Computed values

bcc Fe (space group Im-3m) by hybrid DFT (HSE06) => μ_spin(Fe) 3.10 μB; vs lab value: ordered moment = 2.18 μB (for Fe, spin moment, 3d plus 4s, neutron diffraction)
cubanite (Fe2CuS3) by r²SCAN0 => μ_spin(Fe) 3.67 μB; vs lab value: ordered moment = 3.2 μB (orthorhombic cubanite, single crystal, for Fe, neutron diffraction)
orthoferrite SmFeO3 (space group Pnma) by r²SCAN+U (remark: 4f moments left out) => μ_spin(Fe) 3.93 μB; vs lab value: ordered moment = 3.692 μB (single crystal, for Fe, single-crystal neutron diffraction at 300 K)
CdI2-type iron(II) iodide by MS2 => μ_spin(Fe) 0.00 μB; vs lab value: ordered moment = 3.7 μB (for Fe)
schreibersite (triiron phosphide) by HSE06+D3 => μ_spin(Fe) 3.02 μB; vs lab value: ordered moment = 1.25 μB (Fe3P type, for Fe, Fe(III) site, neutron diffraction)
CaFe4Sb12 (space group Im-3) by r²SCANh => μ_spin(Fe) 1.93 μB
dicalcium ferrite (space group Pnma) by DFT (PBE) => μ_spin(Fe) 3.49 μB; vs lab value: ordered moment = 4.5 μB (for Fe, 4.2 K)
Al2Fe3Si4 (space group Cmcm) by B3LYP => μ_spin(Fe) 0.15 μB